First-principles data

Compound  Symmetry  System  experiment  Functional  Enthalpy of formation [eV atom⁻¹]
hexagonal CuF₆ScSr  P6̄2m  -  -  r²SCAN  -3.45
Td-WSe2  Pmn21  no spin  WSe2 (P63/mmc): formation enthalpy -190 kJ/mol (at 298 K)  r2SCAN+rVV10  -0.52
cubic FeLa₂S₄  Fd3̄m  -  -  r2SCAN+rVV10  -1.72
Ti6AsSe8  R-3  -  -  r²SCAN  -1.23